Calculated properties

| Compound | Space group | Case | Theory | Remark | Result | experiment |
|---|---|---|---|---|---|---|
| NbTa2VC3 | R3m | - | PET-OMat-S (machine-learned potential) | without LO-TO splitting | highest Γ-point phonon frequency 692 1/cm | - |
| Ba2CaRuSe6 | I4/m | +2.4% biaxial strain in the (001) plane, other dimensions held | PBEsol | - | calculated electronic band gap 0.0 eV | - |
| FePdSe₄ | P2₁/c, #14 | - | PET-OMat-S (machine-learned potential) | - | Voigt–Reuss–Hill shear modulus 49.64 GPa; VRH Young's modulus 126.9 GPa; ν_VRH 0.279; polycrystalline P-wave velocity 4.717 km s⁻¹; transverse elastic wave velocity in the polycrystal 2.613 km s⁻¹; Debye temperature Θ_D from the average sound velocity 329.4 K | - |
| PbSn₂ZnSe₄ | Pmm2, #25 | lattice fixed to that of PbSn₂ZnS₄ | r²SCAN | - | near-Fermi-level density of states (DOS, window half-width ≈ 0.2 eV) 0.066 states/eV per atom | - |
| In₃Al₂P₅ | R3̄m, #166 | - | HSE06 | - | near-Fermi-level density of states (DOS, window half-width ≈ 0.2 eV) 0.348 states/eV per atom | - |
| Sn3PtS7Te | R3m | +3% uniaxial strain along [0001], other dimensions held | HSE06 | - | calculated smallest direct gap 1.257 eV; hole effective mass (harmonic mean over directions) 0.907 m0; ΔE vs. the undeformed cell 7.090 meV/atom; uniaxial stress σ (positive in tension) 3.158 GPa | - |
| Co₃PtAl₄ | Im3̄m, #229 | - | MS-B86bl | - | E_f -0.7 eV atom⁻¹ | - |
| FePd2PtNi4 | P2/m | - | EAM (force field) | - | volume per atom 12 A^3/atom | - |
| Ag₂UO₄ | I4/mmm, #139 | - | PBEsol | without LO-TO splitting | highest Γ-point phonon frequency 717 1/cm | - |
| CoPd₄Ni₂Ag | P4mm, #99 | lattice fixed to that of CoPd₄Ni₂Cu | r²SCAN | - | near-Fermi-level density of states (DOS, window half-width ≈ 0.2 eV) 0.897 states/eV per atom; spin polarisation near the Fermi level -68.17 %; maximum atom-resolved spin moment 2.171 Bohr magnetons | - |
| NiOF₃ | C2/m, #12 | uniaxially strained by -2.4% along [010] | r²SCAN | - | maximum atom-resolved spin moment 2.044 Bohr magnetons | - |
| CdO | Fm-3m | -1% biaxial strain in the (001) plane | PBEsol | - | near-Fermi-level density of states (DOS, window half-width ≈ 0.2 eV) 0.173 states/eV per atom; mean carrier speed at the Fermi energy 2.350 10⁵ m/s; ΔE vs. the undeformed cell 1.881 meV/atom; average of the two in-plane principal stresses (tension taken as positive) -2.268 GPa | - |
| Bi₂O₃ | P31c, #159 | - | MACE-MPA-0 (machine-learned potential) | - | volume per atom 17 A^3/atom | Bi2O3 (P-421c): volume = 16.91 Å³/atom (diffraction) |
| In₃Ga₄AlAs₈ | Pm, #6 | - | HSE06 | - | calculated electronic band gap 0.7 eV | - |
| WRuNi2Ge2 | P4mm | - | PET-OMat-S (machine-learned potential) | without LO-TO splitting | highest Γ-point phonon frequency 283 1/cm | - |
| Pd₅Cu₃ | P6₃/mcm, #193 | - | PBEsol+SOC | - | near-Fermi-level density of states (DOS, window half-width ≈ 0.4 eV) 1.175 states/eV per atom | - |
| Cd₂GeO₄ | I4/mmm, #139 | - | r²SCAN | doubtful: two programs disagree under PBEsol | threshold energy for strong absorption (10 per micrometer) 3.179 eV | - |
| K₄Cd₄As₂BiSb | I4mm, #107 | - | HSE06 | - | calculated electronic band gap 0.6 eV | - |
| KTlI2 | R-3m | - | DD-RSH-CAM | - | calculated smallest direct gap 4.647 eV | - |
| PdNi₆Au₃Sn₂ | P3̄m1, #164 | - | vdW-DF | - | near-Fermi-level density of states (DOS, window half-width ≈ 0.4 eV) 0.789 states/eV per atom | - |
| IrCoCu₂Al₆ | P3m1, #156 | - | r²SCAN | - | volume per atom 15 A^3/atom | - |
| Ni₁₃Co₂ | C2/m, #12 | - | r²SCAN | - | ρ_calc 9.254 g/cm^3; mean distance to the closest neighbouring atom 2.443 Å; unit-cell parameter a 10.43 Å; unit cell dimension b 3.490 Å; lattice constant c 8.859 Å; β angle of the conventional unit cell 101.3 deg | - |
| AuRhSe₂ | P6₃/mmc, #194 | - | PET-OMAD-S (machine-learned potential) | - | volume per atom 21 A^3/atom | - |
| Ruddlesden-Popper Ba2SnO4 | I4/mmm | - | HSE06 | - | threshold energy for strong absorption (10 per micrometer) 5.368 eV; 589 nm reflectivity 9.956 %; optical constant n at 589 nm 1.922; absorption index k at 589 nm 0.000; optical constant n at 193 nm 2.333; absorption index k at 193 nm 0.354 | - |